HfAl₂CaO₆ (space group R32), at p = 2.5 GPa by r2SCAN meta-GGA => theoretical band gap E_g 4.57 eV
MgBeO₂ (space group P3m1) by SevenNet-0 (machine-learned potential) => average volume per atom 9.5 Å3/atom
orthorhombic perovskite magnesium metagermanate, (001) plane strained biaxially by +1%, remaining dimensions unchanged by DFT-LDA => effective mass of electrons 0.36 m_e
VSnS4 (space group C2/m), +0.8% uniaxial strain along [001] by PBE+D3(BJ) => magnetic moment 0.11 μ_B/atom
PdCo (space group P3m1), +2% biaxial strain parallel to (112̄0) by DFT (PBE) => magnetic moment 1.06 μ_B/atom [experimental value: unstrained PdCo (phase not stated): saturation moment per atom 1.16 μB]
Cr3MoO12 (space group Pmm2) by r2SCAN meta-GGA => formation energy from the elements -1.60 eV/atom
AlYScN₃ (space group P3m1) by DFT (PBE) (remark: without LO-TO splitting) => maximum zone-center phonon frequency (no LO-TO splitting) 647 cm^-1
aluminium (Al) by MEAM (force field) => G_VRH 29.37 GPa, E_VRH 78.46 GPa, elastic stiffness constant C11 114.6 GPa, elastic stiffness constant C12 62.05 GPa, elastic stiffness constant C44 31.65 GPa, Poisson's ratio from the Hill-averaged bulk and shear moduli 0.336 [experimental value: shear modulus 26 GPa (bulk), Young's modulus 70 GPa (fcc), C11 108 GPa (fcc, single crystal, 298 K), C12 62 GPa (fcc, single crystal, 298 K), C44 28 GPa (fcc, single crystal, 300 K, literature measurements), Poisson's ratio 0.34 (pure, soft)]
SnGe₃O₈ (space group Pmmm) by DFT (PBEsol) (remark: doubtful: it includes the strain energy of another functional's geometry) => formation energy from the elements -1.70 eV/atom
HgRbCl₃ (space group Pm3̄m) by PET-MAD-S 1.6 (machine-learned potential) => speed of sound (longitudinal, polycrystalline) 3.337 km/s, speed of sound (shear waves, polycrystal) 1.683 km/s, Debye temperature Θ_D from the average sound velocity 181.6 K
Ga₃InTeSe₃ (space group P3m1), shear strain of +2.4% between the [11̄00] and [112̄0] directions by PBE+D3 (remark: doubtful: the gap is so narrow that the bands may be inverted) => hole effective mass m_h* harmonically averaged over directions 0.093 m_e
ScBiN₂ (space group C2/m) by DFT (PBE) => hole effective mass m_h* harmonically averaged over directions 0.413 m_e
MoZrO₅ (space group Pm), -1% biaxial strain parallel to (010) by DFT (PBEsol) => a 3.883 angstrom, lattice constant b 3.769 angstrom, unit-cell edge length c 6.412 angstrom, mass per unit volume 4.770 g cm⁻³, mean nearest-neighbour distance 1.878 angstrom, shortest center-to-vertex distance in the O coordination polyhedron 1.759 angstrom
BST 50/50 (BaSrTi₂O₆) (space group Amm2) by PBE+U => theoretical min. direct gap 2.695 eV [experimental value: BaSrTi2O6 (alloy, Pm-3m): smallest direct gap 3.96 eV (film, optical transmittance)]
layered Li2MnO3 (space group C2/m), at 3 GPa by DFT-LDA => largest single-site spin moment (m_max) 2.505 Bohr magnetons [experimental value: Li2MnO3 (C2/m): ordered moment 2.29 μB (for Mn, roughly, at 10 K, by neutron diffraction, on a single crystal)]
TaW2Mo2C5 (space group P3m1), P3m1 order with 17% unlike pairs by r2SCAN meta-GGA => DOS near E_F (about ±0.4 eV) 0.276 states/eV per atom, configurational energy relative to the ordered P3m1 structure containing 7% unlike pairs 0.107 meV per atom